compound  symmetry  case  method  remark  result  experiment
tetragonal Sc4PtIr3  I4/mmm, no. 139  -  vdW-DF  doubtful: it includes the strain energy of another functional's geometry  ΔHf -1.16 eV/atom  -
trigonal Zr3C2  P-3m1, no. 164  -  r²SCAN+SOC  -  average volume per atom 15.7 Å3/atom  -
cubic mercuric telluride (HgTe)  F-43m, no. 216  ε_[111] = +1%, uniaxial  Stillinger-Weber (force field)  -  E(ε) − E(0) 0.486 meV per atom; applied uniaxial stress (σ > 0 for tension) 0.465 GPa  -
tetragonal ZrNi2Si2  I4/mmm, no. 139  +1.2% equibiaxial strain in (001)  HSE06  -  lowest zone-center optical phonon frequency (negative if imaginary) 167.3 1/cm  -
trigonal Pt2CdGa2  P-3m1, no. 164  -  r²SCAN  -  density of states within about 0.2 eV of the Fermi energy 0.333 states/eV per atom  -
trigonal GaAl5Sb6  P3m1, no. 156  -  r²SCAN  without LO-TO splitting  top zone-centre optical mode 332 1/cm  -
tetragonal HgCd2S3  I-4m2, no. 119  -  HSE06  -  calculated smallest valence-to-conduction band gap at the same k-point 1.488 eV  -
tetragonal MnSnN2  I-42d, no. 122  -  HSE06  not the ground state  average volume per atom 14.3 Å3/atom  -
monoclinic OsHBr6  C2/m, no. 12  -  mBEEF  doubtful  harmonic mean of the directional hole effective masses 1.383 m_e  -
hexagonal ferrous sulfide (FeS)  P6_3/mmc, no. 194  -  r²SCAN  -  average volume per atom 12.2 Å3/atom  FeS (P-62c): volume = 15.11 Å³/atom (diffraction)
trigonal CsInW2O8  P-3m1, no. 164  -3% equibiaxial strain in (10-10)  SevenNet-l3i5 (machine-learned potential)  -  E(ε) − E(0) 4.553 meV per atom; average in-plane normal stress (+ tensile, − compressive) -1.171 GPa  -
Sn2ZrF8  C2/m  -  HSE06  -  calculated smallest valence-to-conduction band gap at the same k-point 5.080 eV; harmonic mean of the directional hole effective masses 1.048 m_e  -